According to r²SCAN, GaIn3As3Sb (space group Pm) (remark: without LO-TO splitting) has a top zone-centre optical mode of 223 cm^-1.
At the r²SCAN level, Ca2NI (space group P63/mmc) (+3% biaxial strain in the (10-10) plane, other dimensions held) shows an energy relative to the unstrained structure of 15.43 meV/atom and a direction-averaged in-plane stress σ_ip (positive for tension) of 3.360 GPa.
At the r²SCAN level, PbCuSr (space group I4_1md) (remark: without LO-TO splitting) shows a top zone-centre optical mode of 170 cm^-1.
According to HSE, AgAuBr6 (space group R-3) has a mean distance to the closest neighbouring atom of 2.548 Å, a lattice constant a of 6.771 Å, a lattice constant c of 17.93 Å and a mean bond length between the Br site and its 2 nearest neighbours of 2.667 Å.
According to PBEsol+D3, RbLiZnS2 (space group I-4m2) has a formation energy per atom of -1.3 eV atom⁻¹.
According to SevenNet-l3i5 (machine-learned potential), Zr2N2O (space group C2/m) has a formation energy per atom of -2.0 eV atom⁻¹.
According to MACE-MPA-0 (machine-learned potential), CaSrN4 (space group C2) (-1% axial strain in the [010] direction) has a lowest q = 0 optical phonon frequency ν_opt (minus sign if imaginary) of 69.15 cm^-1.
At the MS2 level, InPdRuAl (space group F-43m) shows a density of electronic states g(E) within roughly 0.2 eV on either side of the Fermi level of 0.416 states/eV per atom and a ⟨v_F⟩ of 4.628 10⁵ m/s.
According to OFR2, CaO (space group F-43m) has a formation energy per atom of -2.8 eV atom⁻¹. As measured, CaO (cubic, Fm-3m) has a formation enthalpy of -634.9 kJ/mol (298 K).
At the r2SCAN+D3(BJ) level, CdAuCuSiTe4 (space group I-4) shows a formation energy per atom of -0.2 eV atom⁻¹.
According to GGA-PBEsol, Au3Nb4 (space group P6/mmm) has a mean atomic volume of 17 Å³/atom.
According to r²SCAN, Nb2MoCu (space group P4/mmm) has a mean atomic volume of 16 Å³/atom.
According to GGA-PBEsol, GaInNa2Se4 (space group I-4) (pressure: 1.5 GPa) (remark: doubtful: it relaxed to a cell whose proportions differ from the given one's by over 8%; without LO-TO splitting) has a top zone-centre optical mode of 262 cm^-1.
According to SevenNet-l3i5 (machine-learned potential), SnGaIO6 (space group P312) has a Hill shear modulus of 36.38 GPa, a polycrystalline Young's modulus (Hill) of 94.93 GPa, a c11 of 177.5 GPa, a c12 of 87.52 GPa, a c13 of 45.86 GPa and a c33 of 86.00 GPa.
According to PET-OMat-S+D3(BJ) (machine-learned potential), InSc3N4 (space group Pmmm) (under biaxial strain of +2.4% in the (010) plane, other dimensions fixed) has an energy relative to the unstrained structure of 18.32 meV/atom and a direction-averaged in-plane stress σ_ip (positive for tension) of 9.807 GPa.
At the r2SCAN+rVV10 level, MnNi3Ga2 (space group P-3m1) (+0.75% biaxial strain in the (0001) plane) shows a density of electronic states g(E) within roughly 0.2 eV on either side of the Fermi level of 0.589 states/eV per atom, a spin polarisation near the Fermi level of -30.24 %, a largest on-site spin moment of 3.791 Bohr magnetons, an energy relative to the unstrained structure of 1.567 meV/atom and a direction-averaged in-plane stress σ_ip (positive for tension) of 2.707 GPa.
At the r²SCAN level, PbSn3Ba2O6 (space group P1) shows a ρ_calc of 6.084 g cm⁻³, a mean distance to the closest neighbouring atom of 2.166 Å, a lattice constant a of 5.748 Å, a length of lattice vector b of 6.145 Å, a lattice constant c of 8.145 Å and an average bond length from Sn to its 3 closest atoms of 2.076 Å.
At the GGA-PBEsol level, NbZn (space group P21/m) shows a density of electronic states g(E) within roughly 0.2 eV on either side of the Fermi level of 0.648 states/eV per atom, a Hill shear modulus of 55.42 GPa, a polycrystalline Young's modulus (Hill) of 148.5 GPa, a polarization-averaged intraband plasma energy of 4.109 eV, a direction-averaged resistivity scaling figure of merit (ρ_0λ) of 13.04 10⁻¹⁶ Ω m² and a Poisson's ratio ν_H in the Hill approximation of 0.340.
At the MACE-MPA-0+D3(BJ) (machine-learned potential) level, In2CdCu2Se5 (space group Cm) shows a formation energy per atom of -0.4 eV atom⁻¹.
According to DFT-LDA, CrAgTe4 (space group P2/m) (remark: not the ground state; doubtful: it includes the strain energy of another functional's geometry) has a formation energy per atom of 0.0 eV atom⁻¹.
At the HSE level, orthorhombic CdP2 shows a calculated smallest direct gap of 2.474 eV. Measurements on CdP2 (P43212) find a band gap of 2.02 eV (single crystal, 293 K).
At the r²SCAN level, GaFe (space group Pm-3m) shows a net magnetization of 1.1 μB/atom.
At the vdW-DF-C09 level, Al3PSb2 (space group I-4m2) (under biaxial strain of +0.5% in the (110) plane) shows an energy relative to the unstrained structure of 0.373 meV/atom and a direction-averaged in-plane stress σ_ip (positive for tension) of 0.444 GPa.
According to HSE, CoRu4Mo (space group R3) (under biaxial strain of -0.8% in the (0001) plane) has a mean atomic volume of 13 Å³/atom.